{"compound": "Ta2Nb2CrN5", "space_group": "I4mm", "system": "(110) surface, 8.6 Å film", "method": "HSE06", "remark": "not the ground state", "calculated band-gap energy [eV]": 0.00}
{"compound": "CaSb2O4", "space_group": "C2/m", "system": "2D slab, 1-layer slab", "method": "HISS", "calculated band-gap energy [eV]": 4.54}
{"compound": "Sc2Ag3Ga2", "space_group": "Cmmm", "method": "r²SCAN", "calculated band-gap energy [eV]": 0.00}
{"compound": "Pd8GaTe2", "space_group": "P-1", "system": "(001) surface, 12.7 Å film", "method": "HSE06", "calculated band-gap energy [eV]": 0.00}
{"compound": "Ni6GeTe2", "space_group": "I4mm", "method": "HSE06", "calculated band-gap energy [eV]": 0.00}
{"compound": "Zr4TiN5 (zirconium titanium nitride)", "space_group": "I4/m", "system": "(110) surface plane, 20.1 Å thick film", "method": "HSE06", "calculated band-gap energy [eV]": 0.00}
{"compound": "intermetallic Pd6CuZn2(100) surface", "space_group": "Fmmm", "system": "8.0 Å thick film", "method": "r²SCAN", "calculated band-gap energy [eV]": 0.00}
{"compound": "Ga2PAs", "space_group": "Pmc21", "observed": "Ga2PAs (alloy, F-43m): band gap 2.0 eV (300 K)", "method": "HSE06", "calculated band-gap energy [eV]": 1.80}
{"compound": "Pt2NiGe4", "space_group": "R-3m", "system": "(11-20) surface, 9.8 Å film", "method": "HSE06", "calculated band-gap energy [eV]": 0.00}
{"compound": "intermetallic HfPt7(100) surface", "space_group": "I4/mmm", "system": "9.9 Å thick film", "method": "HSE06", "calculated band-gap energy [eV]": 0.00}
{"compound": "Pb2Cl5F", "space_group": "I4mm", "method": "MGGAC", "calculated band-gap energy [eV]": 1.82}
{"compound": "intermetallic CoAuCu4Sn6(100) surface", "space_group": "C2/m", "system": "6.2 Å thick film", "method": "HSE06", "calculated band-gap energy [eV]": 0.00}
{"compound": "intermetallic MoNi2", "system": "(001)-cut slab, ~8 Å slab cut parallel to {0001} of the hexagonal parent structure, with Pt occupying the outermost Ni sites", "method": "GGA-PBEsol", "calculated band-gap energy [eV]": 0.00}
{"compound": "intermetallic Co4Pt2Cu", "space_group": "R-3m", "method": "r²SCAN", "calculated band-gap energy [eV]": 0.00}
{"compound": "Li3LaAs2 (lithium lanthanum arsenide)", "space_group": "P-3m1", "system": "(10-10) surface plane, 7.5 Å thick film", "method": "HSE12s", "calculated band-gap energy [eV]": 0.97}
{"compound": "intermetallic LaRhSn2(100) surface", "space_group": "Cmcm", "system": "11.3 Å thick film", "method": "GGA-PBEsol", "calculated band-gap energy [eV]": 0.00}
{"compound": "Cd2HgSSe2(110) surface", "space_group": "Cmc21", "system": "12.8 Å thick film", "method": "GGA-PBEsol", "calculated band-gap energy [eV]": 1.05}
{"compound": "GaAlS3 (gallium aluminum sulfide)", "space_group": "Pnma", "system": "(010) surface plane, 5.3 Å thick film", "method": "HSE06", "calculated band-gap energy [eV]": 3.31}
{"compound": "MgCd2Hg2Te5 (magnesium cadmium mercury telluride)", "space_group": "Imm2", "method": "HSE06", "calculated band-gap energy [eV]": 1.06}
{"compound": "MgAg2SiTe4", "space_group": "I-42m", "method": "r²SCAN", "calculated band-gap energy [eV]": 0.96}
{"compound": "TaNbN (tantalum niobium nitride)", "space_group": "P21/m", "method": "GGA-PBEsol", "calculated band-gap energy [eV]": 0.00}
{"compound": "intermetallic TaRh(101) surface", "space_group": "P4/mmm", "system": "13.7 Å thick film", "observed": "bulk TaRh (phase not stated): band gap 0 eV (a metal, no gap)", "method": "LDA", "calculated band-gap energy [eV]": 0.00}
{"compound": "Ga3Al2Sb5 (gallium aluminum antimonide)", "space_group": "C2", "system": "(100) surface plane, 14.5 Å thick film", "observed": "Al0.4Ga0.6Sb (alloy, F-43m): band gap 1.16 eV (300 K, cast ingot, p-type 8.6e17 to 2.8e18 cm-3, optical)", "method": "SOGGA", "calculated band-gap energy [eV]": 0.42}
{"compound": "Ta2WB6 (tantalum tungsten boride)", "space_group": "R-3m", "method": "MN12-SX", "calculated band-gap energy [eV]": 0.00}